Computed values

FeMn4 (I4/m), under 8 GPa by HISS (remark: doubtful: the run may have ended in a false, metastable or unconverged electronic or spin state) => calculated electronic band gap 0.00 eV
CuYGe (P63mc) by HISS => calculated electronic band gap 0.00 eV
MnPtBr6 (R-3) by HSE (remark: not the ground state) => calculated electronic band gap 2.01 eV
rhombohedral β-CuCNS, -1% [11-20] uniaxial strain by HSE => calculated electronic band gap 3.40 eV [experimental value: unstrained CuCNS (beta, hexagonal (rhombohedral), R3m): band gap 3.6 eV (powder, UV-visible absorption)]
Mg2TiGeSe6 (R3) by HSE12s => calculated electronic band gap 0.49 eV
TaMoAs2 (Imm2), biaxial ε∥ = +2%, (100) plane by HSE => calculated electronic band gap 0.00 eV
NbW3S2Se6 (P3m1) by HSE06+D3(BJ) => calculated electronic band gap 0.00 eV
tricopper arsenide (Cu3As) (Pm-3m) by TPSSh => calculated electronic band gap 1.48 eV
RbScO2 (P4/nmm) by HSE => calculated electronic band gap 5.13 eV
LaCu2Zn2 (Fmmm) by AM05 => calculated electronic band gap 0.00 eV
Hf2CN (I41/amd) by HSE12s+SOC => calculated electronic band gap 0.00 eV
NbO-type tungsten mononitride, ε_biax = +2% in the (001) plane, all other strains zero by DFT-LDA => calculated electronic band gap 0.00 eV